Calculated properties

According to PBEsol, GeO2 in I-42d has a static εr of 5.3. When GeO2 (phase not stated) is measured, the static permittivity is 7.44 (in the basal plane, 298 K, infrared).
At the PBEsol level, Ba2Lu2O5 in Ima2 shows a static εr of 17.0.
At the r2SCAN level, brownmillerite-type Sr2In2O5 (ε_biax = +2.4% in the (100) plane) shows a static εr of 13.8.
According to N12, B1 CaO has a static εr of 16.3. In experiments on it, the static permittivity is 11.95 (298 K).
According to PBEsol, LuLi5F8 in I-4m2 has a static εr of 15.4.
According to PBEsol, Mg2BN2I in C2/c has a static εr of 9.4.
At the PBEsol level, AsPO4 in Cmcm shows a static εr of 36.7.
According to PBEsol, Mg5CdS2Se2Te2 in P1 has a static εr of 8.0.
According to PBEsol, BeCd2S2Se in Imm2 (remark: doubtful) has a static εr of 10.0.
According to r2SCAN+D3(BJ), vacancy-ordered double perovskite Rb2SnCl6 (uniaxial [001] strain of +1%) has a static εr of 6.0.
At the r2SCAN+D3(BJ) level, HfTiSi2C4 in P3m1 shows a static εr of 16.4.
At the r2SCAN level, Y2O3 in Pbcn (P = 15 GPa) shows a static εr of 16.6. In experiments on Y2O3 (Ia-3) at ambient pressure, the static permittivity is 15 (approximate value).
According to PBEsol, Sr2LuBiO6 in C2/m has a static εr of 27.4.
According to PBEsol, Mg2ZnCd3Se3Te3 in Cm (remark: doubtful) has a static εr of 10.3.
At the r2SCAN+D3(BJ)-ATM level, Ba2LaTaO6 in R-3 (ε_biax = -1% in the (0001) plane) shows a static εr of 46.6. When unstrained Ba(La0.5Ta0.5)O3 (alloy) is measured, the static permittivity is 37 (ceramic, microwave frequency).
According to PBEsol, SrPdH6 in R-3m has a static εr of 14.0.
According to BLYP, NaMgBN2 in I-4m2 has a static εr of 6.5.
At the LDA level, MgZrIrTl in F-43m (remark: doubtful) shows a static εr of 37.7.
According to PBEsol, CsRbLiInH6 in P3m1 (ε_biax = -0.8% in the (0001) plane) has a static εr of 10.4.
According to r2SCAN+D4, AgBS2 in I-42d has a static εr of 9.3.
According to PBEsol, In2S2Se in I41md has a static εr of 8.1.
According to r2SCAN, In2AlGaSe6 in P1 has a static εr of 10.4.
At the PBEsol level, ilmenite-type ZnSiO3 shows a static εr of 13.2.
According to PBEsol, wurtzite AlN in P6_3mc ([0001]–[11-20] shear strain: +2.25%) has a static εr of 8.6. In the lab, unstrained AlN (wurtzite, P63mc) shows a static permittivity of 9.14 (300 K, reflectivity).
According to r2SCAN+D3(BJ), CsRbScInO4 in P2/m (at the lattice parameters of CsRbTlInO4) has a static εr of 43.3.
According to PBEsol, Zn3MoO6 in R3 (-1% biaxial strain in the (0001) plane) has a static εr of 28.3.
At the PBEsol level, Na2BrCl in Cmmm shows a static εr of 3.8.
According to LDA, RbNa2H3 in Immm has a static εr of 8.6.
According to PBEsol, In2SnTeO8 in Cmmm (remark: doubtful) has a static εr of 13.4.
At the PBEsol level, Ca3NF3 in Pm-3m shows a static εr of 11.8.
According to PBEsol, delafossite CuAlO2 in R-3m (+2% biaxial strain in the (10-10) plane) has a static εr of 9.8. Experimentally, unstrained CuAlO2 (R-3m) has a static permittivity of 5.5 (single crystal, along c, polarized infrared reflectance).
At the r2SCAN level, Rb2TiCl6 in R-3 (at the lattice parameters of Rb2ZrCl6) shows a static εr of 7.9.